First-principles data

Compound  Space group  Case  Functional  Remark  Result  experiment
SrBi3  Pm-3m  -  PW91  doubtful  density of states within about 0.2 eV of the Fermi energy 0.493 states/eV per atom; average electron speed at the Fermi level 9.037 10⁵ m/s  -
Cu2MnPbTe4  I-42m  at 4 GPa  PBE  -  net spin moment 0.45 μB per atom  -
MgHg$_{4}$S$_{5}$  R3m, rhombohedral  -  PBE  doubtful: the gap is so narrow that the bands may be inverted  directional harmonic mean hole mass ⟨1/m$_{h}$*⟩⁻¹ 0.095 m_0  -
HfTiN$_{2}$  P4/mmm, tetragonal  under biaxial strain of -0.5% in the (100) plane  PBEsol  -  density of states within about 0.2 eV of the Fermi energy 0.387 states/eV per atom; average electron speed at the Fermi level 7.763 10⁵ m/s; E$_{strained}$ − E$_{unstrained}$ 1.016 meV atom⁻¹; mean biaxial stress (tension positive) -3.067 GPa  -
ZrSi7C4Ge4  P3m1  -  PBEsol  -  density of states within about 0.4 eV of the Fermi energy 0.343 states/eV per atom  -
La$_{2}$ZnTiO$_{6}$  Fm$\bar{3}$m, cubic  -  r2SCAN  -  formation energy from the elements -3.18 eV atom⁻¹  -
KLiSe  P4/nmm, tetragonal  uniaxial strain ε = -0.8% along [100]  HSE06  -  calculated E$_{g}$ (direct) 3.652 eV  -
Ag  Fm-3m  -  LDA  -  density of states within about 0.2 eV of the Fermi energy 0.263 states/eV per atom; average electron speed at the Fermi level 14.18 10⁵ m/s  -
Li3Co2AgO6  C2/m  -  PBEsol  -  formation energy from the elements -1.32 eV atom⁻¹  -
Al$_{3}$PAsSb  Cm, monoclinic  -  PBEsol  -  ρ 3.577 g/cm^3; average nearest-neighbor distance ⟨d$_{NN}$⟩ 2.435 angstrom; unit cell dimension a 13.51 angstrom; lattice parameter b 4.075 angstrom; lattice constant c 5.754 angstrom; lattice angle β of the conventional cell 115.2 °  -
Ti$_{7}$Nb$_{2}$  P$\bar{6}$m2, hexagonal  -  r2SCAN  -  density of states within about 0.2 eV of the Fermi energy 1.206 states/eV per atom  -
Ag$_{3}$Cu$_{3}$Sn$_{2}$  Pm, monoclinic  under biaxial strain of +3% in the (001) plane  PBEsol  -  mean atomic volume 16.7 Å³/atom  -
Zn2InAlO5  P63/mmc  +1% biaxial strain in the (0001) plane  r2SCAN  -  mean atomic volume 11.5 Å³/atom  -
AgAuI$_{2}$  P3m1, trigonal  -  HSE06  -  calculated band gap 1.30 eV  -
NbZrO$_{4}$  P$\bar{4}$m2, tetragonal  +2.4% (001) biaxial strain, out-of-plane dimension fixed  SevenNet-0 (machine-learned potential)  -  E$_{strained}$ − E$_{unstrained}$ 17.86 meV atom⁻¹; mean biaxial stress (tension positive) 10.01 GPa  -
Ba$_{2}$ZrSnO$_{6}$  P4/mmm, tetragonal  +1% (001) biaxial strain, out-of-plane dimension fixed  HSE06@PBE  -  calculated E$_{g}$ (direct) 4.101 eV  unstrained BaZr0.5Sn0.5O3 (alloy, Pm-3m): band gap = 4.2 eV (UV-vis diffuse reflectance at room temperature)
demicheleite-(Br) (BiSBr)  Pnma  +2% biaxial strain in the (010) plane  r2SCAN+D4  doubtful  directional harmonic mean hole mass ⟨1/m$_{h}$*⟩⁻¹ 1.388 m_0  -
KLaSn$_{2}$O$_{6}$  P4/mmm, tetragonal  under biaxial strain of +0.5% in the (001) plane  PBE  -  mean atomic volume 14.0 Å³/atom  -
AlB$_{5}$N$_{6}$  Amm2, orthorhombic  under 3 GPa  LAK  -  electron effective mass 0.56 m_0  -
B1 GeC  -  under biaxial strain of -1.5% in the (001) plane  PBEsol  without LO-TO splitting  top zone-centre optical mode 294 cm-1  -
Eu$_{2}$MgO$_{3}$  Immm, orthorhombic  under biaxial strain of -2.4% in the (010) plane  PBEsol  -  calculated band gap 0.00 eV  -
ThFe$_{2}$  Fd$\bar{3}$m, cubic  under 9 GPa  r2SCAN+rVV10  -  mean atomic volume 15.9 Å³/atom  ThFe2 (I4/mmm) at ambient pressure: volume = 26.69 Å³/atom (diffraction)
Bi$_{2}$STe$_{2}$  R3m, rhombohedral  -  PBE+D3(BJ)  -  mean atomic volume 30.5 Å³/atom  Bi2STe2 (R-3m): volume = 32.48 Å³/atom (diffraction)
NiCO$_{3}$  R$\bar{3}$c, rhombohedral  collinear AFM, moments changing sign from one (0001) plane to the next  PBE  -  calculated band gap 1.63 eV  -
Mo$_{2}$SSe$_{3}$  P$\bar{3}$m1, trigonal  under biaxial strain of -1.6% in the (0001) plane  PET-OMat-S+D3(BJ) (machine-learned potential)  -  mean atomic volume 18.7 Å³/atom  -
Ge$_{2}$InSbTe$_{5}$  P$\bar{3}$m1, trigonal  P$\bar{3}$m1 ordered phase, 33% dissimilar pairs  LDA  -  formation energy from the elements -0.13 eV atom⁻¹  -
Hf$_{5}$SiN$_{8}$  R$\bar{3}$m, rhombohedral  under 5 GPa  PBEsol  doubtful  directional harmonic mean hole mass ⟨1/m$_{h}$*⟩⁻¹ 0.596 m_0  -
InGaSb$_{2}$  P3m1, trigonal  -  WC  -  bulk elastic modulus 46 GPa  -
Mg$_{2}$SbTe$_{2}$  P6$_{3}$/mmc, hexagonal  -  r2SCAN+D4  doubtful  density of states within about 0.2 eV of the Fermi energy 0.906 states/eV per atom  -
V$_{2}$InC  P6$_{3}$/mmc, hexagonal  -  r2SCAN  -  mean atomic volume 13.3 Å³/atom  -
MgCdZn$_{2}$Se$_{4}$  Pm, monoclinic  -  PBE0  -  calculated band gap 2.82 eV  -
Ti3Ni3Ga2B  Amm2  -  SevenNet-l3i5 (machine-learned potential)  doubtful: it relaxed to a cell whose proportions differ from the given one's by over 8%; without LO-TO splitting  top zone-centre optical mode 541 cm-1  -